Calculated properties

When SrGaGeH (P3m1) is calculated with DFT-PBE, the mean atomic volume is 20 A^3/atom.
We ran DFT-r2SCAN on ThCo2Sn2 (P4/nmm, no. 129) (AFM, alternating (110) planes) and found that its DOS within ~0.2 eV of E_F is 0.788 states/eV per atom, its spin polarisation in the vicinity of the Fermi level is -2.12 % and its largest single-site spin moment (m_max) is 1.036 μB.
When ordered Al0.5Ga0.5P0.5As0.5 (Pmc2_1, no. 26) (+2.4% shear deformation between [001] and [010]) is calculated with PET-MAD-S 1.6 (machine-learned potential), the ΔE vs. the undeformed cell is 1.278 meV/atom and the shear stress component is 0.825 GPa.
We ran revPBE on CoVS4 (Cmmm, no. 65) (remark: doubtful: it includes the strain energy of another functional's geometry) and found that its ΔE_f is -0.3 eV/atom.
We ran DFT-PBE on Cs2PbSnCl6 (P4/mmm, no. 123) and found that its lowest optical phonon frequency at Γ (imaginary shown as negative) is -73.99 cm^-1.
We ran PET-OMat-S (machine-learned potential) on ordered Hg0.5Zn0.5S0.5Te0.5 (R3m, no. 160) and found that its ΔE_f is -0.3 eV/atom.
When ordered Hf0.75Zr0.25Se2 (C2/m, no. 12) (C2/m ordered phase) is calculated with r2SCAN+D3(BJ), the computed band gap E_g is 0.7 eV.
When AgCuAl2 (P-6m2) is calculated with PET-OMat-S (machine-learned potential), the mean atomic volume is 15 A^3/atom.
We ran DFT-PBEsol on Sn6S5Se (P-3m1, no. 164) and found that its mean atomic volume is 24 A^3/atom.
We ran DFT-PBEsol on double perovskite La2CrFeO6 (R-3) (-3% uniaxial strain along [1-100]) and found that its unit-cell parameter c is 13.49 Å, its density ρ is 6.926 g/cm³, its mean nearest-neighbour distance is 2.027 Å, its minimum first-shell distance around Cr is 1.930 Å, its longest Cr bond length in the first coordination shell is 1.933 Å and its mean lateral strain ε_lat is 1.345 %.
In the lab, TaS2 (Fmm2) shows a volume of 35.06 Å³/atom (diffraction). We ran DFT-PBEsol on TaS2 (Pnnm, no. 58) and found that its mean atomic volume is 19 A^3/atom.
We ran PET-MAD-S 1.6 (machine-learned potential) on InSn3 (Fm-3m) and found that its elastic stiffness constant C11 is 40.38 GPa, its elastic stiffness constant C12 is 51.97 GPa and its elastic stiffness constant C44 is 14.06 GPa.